First-principles data

compound  space group  case  measured  theory  remark  result
In3GaP3As  Amm2  -  -  r²SCAN  -  lowest zone-center optical phonon frequency (negative if imaginary) 54.71 cm⁻¹
Rb2PbSe2O8  R-3m, #166  -  -  rVV10  -  computed bandgap energy 3.6 eV
Ga2SiO5  Pnnm, #58  -  -  GGA-PBEsol  -  volume 12 Å3/atom
Pb3SnO6  R-3  -  -  AM05  -  ΔEf -1.1 eV per atom
Hg2ZnSeTe2  Imm2, #44  P = 3 GPa  -  HSE  -  volume 29 Å3/atom
Sc2HfTe4  Cmmm, #65  -1% isotropic strain within the (001) plane  -  SevenNet-0 (machine-learned potential)  -  lowest zone-center optical phonon frequency (negative if imaginary) -31.27 cm⁻¹
ordered AgZnAl0.5Ga0.5Se3  P1, #1  -  -  GGA-PBEsol  -  ΔEf -0.5 eV per atom
CuInSSe  I2_12_12_1, #24  -  CuInSSe (alloy, I-42d): band gap 1.2 eV  HSE  -  computed direct gap Eg,dir 0.980 eV
CsNa2Sb  R-3m, #166  -  -  r²SCAN  -  me* 0.16 m0
RuTiAl  I4mm  -  -  r²SCAN  -  magnetic moment 0.3 Bohr magnetons per atom
CsSr2Nb3O10  P4/mmm, #123  -  -  GGA-PBEsol  -  computed bandgap energy 1.5 eV
MgAg2SiS4  I-4, #82  -  -  EV93  -  hole effective mass mh* harmonically averaged over directions 1.261 m0
Y3Si2  P4/mbm, #127  cell parameters taken from Sc3Si2  -  DFT-LDA  -  computed bandgap energy 0.0 eV
Y6Co4NiPd  I4/mmm, #139  uniaxial strain ε = +1.2% along [100]  -  r²SCAN  -  unit-cell parameter c 20.31 Å; D_calc 6.506 g/cm3; average nearest-neighbor distance 2.921 Å; smallest first-neighbour distance of palladium 2.963 Å; longest Pd bond length in the first coordination shell 2.992 Å; ⟨ε⊥⟩ -0.306 %
CuC2NH2Br  P-1, #2  -  -  r2SCAN+D3(BJ)  -  lowest zone-center optical phonon frequency (negative if imaginary) 45.95 cm⁻¹
ordered AlP0.4As0.6  C2, #5  -  -  GGA-PBEsol  -  B0 78 GPa
ordered In0.8Ga0.2P0.6As0.4  Imm2, #44  cell parameters taken from In4GaP3Sb2  -  GGA-PBEsol  -  computed bandgap energy 0.0 eV
NaCdIrH6  F-43m  -  -  revTPSS  -  computed bandgap energy 3.7 eV
NaBeP  P-6m2, #187  -  -  GGA-PBEsol  without LO-TO splitting  maximum zone-center phonon frequency (no LO-TO splitting) 662 cm⁻¹
LaPdMnGe2  I-4m2  at 5 GPa  -  r²SCAN  -  volume 19 Å3/atom
Ba2CdB2O6  C2/m, #12  -  -  r²SCAN  without LO-TO splitting  maximum zone-center phonon frequency (no LO-TO splitting) 1229 cm⁻¹
Sr3Ga4  Immm, #71  -  -  r²SCAN  -  volume 29 Å3/atom
Ba2MgInZn2Ga4  C222  -1% biaxial strain in the (001) plane  -  CHGNet 0.3.0 (machine-learned potential)  -  volume 24 Å3/atom
TiNbZn2  P4/mmm, #123  -  -  r²SCAN  -  volume 15 Å3/atom
Ta3Pd  Pm-3n, #223  -  -  PET-OMAD-S (machine-learned potential)  -  B0 203 GPa
H2CdO2  Cm  +3% biaxial strain in the (001) plane  H2CdO2 (Cm): b = 10.223 Å (X-ray diffraction, on the paper's own axes); unstrained H2CdO2 (γ, monoclinic Im, Cm): density 4.81 g/cm³ (powder, directly measured density, not X-ray)  r²SCAN  -  a 6.773 Å; lattice parameter b 10.53 Å; unit-cell parameter c 3.401 Å; D_calc 4.778 g/cm3; average nearest-neighbor distance 1.231 Å; smallest first-neighbour distance of cadmium 2.266 Å
Nb2IrCo5  Amm2, #38  -  -  HSE  -  near-Fermi-level density of states (DOS, window half-width ≈ 0.2 eV) 0.376 states/eV per atom
Zr2PdSb3  P-4m2, #115  (001)-plane biaxial strain: +3%, cell clamped out of plane  -  PET-OMat-S (machine-learned potential)  without LO-TO splitting  maximum zone-center phonon frequency (no LO-TO splitting) 164 cm⁻¹
Sc2RuAgC  P4/mmm, #123  -  -  vdW-DF2  -  near-Fermi-level density of states (DOS, window half-width ≈ 0.2 eV) 0.603 states/eV per atom; arithmetic mean of the Voigt and Reuss shear moduli 54.68 GPa; aggregate Young's modulus Y (VRH) 141.4 GPa; C11 196.8 GPa; C12 35.64 GPa; C13 65.42 GPa
Y3Au2In  P4/mmm, #123  -  -  WC  -  ΔEf -0.8 eV per atom
AgCuCdSiSe4  I-4, #82  -  -  HSE  -  computed direct gap Eg,dir 1.371 eV
LaNi2Ge2  I4/mmm, #139  -  -  HSE12  -  near-Fermi-level density of states (DOS, window half-width ≈ 0.2 eV) 0.446 states/eV per atom